DFT results

Q: What does r2SCAN meta-GGA give for Nb16N (space group P4/mmm) (no spin)?
A: The D_calc is 8.41 g/cm3, the cohesion energy is 6.48 eV/atom and the electronic density of states at the Fermi level N(EF) is 1.174 per eV per atom.

Q: What does r2SCAN+rVV10 give for cadmium germanium nitride (space group Pna2_1)?
A: The volume per atom is 13.0 Å3/atom.

Experiment gives Zn3Mo2O9 (P21/m) a volume of 14.68 Å³/atom (diffraction).
Task: estimate the r2SCAN meta-GGA result for zinc molybdenum oxide (Zn3Mo2O9) (space group P2_1/m).
Answer: volume per atom 14.6 Å3/atom

Task: estimate the HSE06 hybrid DFT result for calcium aluminum arsenide (Ca3AlAs3) (space group Pnma).
Answer: theoretical Eg (direct) 1.35 eV